ferrous selenide in #194; PBEsol; magnetic moment: 0.93 Bohr magnetons per atom
CuNi (100) in #12, 8.1 Å thick film; vdW-DF-C09; magnetic moment: 0.15 Bohr magnetons per atom
CsCl-type FeV; PBE; magnetic moment: 0.39 Bohr magnetons per atom [measured: saturation moment per atom 0.41 μB (saturation magnetisation)]
PdRuGdSi2 (100) in #119, 4.1 Å thick film; r2SCAN; magnetic moment: 1.44 Bohr magnetons per atom
H4MnO2BrCl in #8; PBE; magnetic moment: 0.56 Bohr magnetons per atom
cobalt diiodide in #164; LDA; magnetic moment: 0.43 Bohr magnetons per atom
1T-VTe2 in P-3m1, sheet, 1 layer; r²SCAN+rVV10; magnetic moment: 0.46 Bohr magnetons per atom
CoCuLaGe2 (100) in #119, 4.1 Å thick film; PBEsol; magnetic moment: 0.00 Bohr magnetons per atom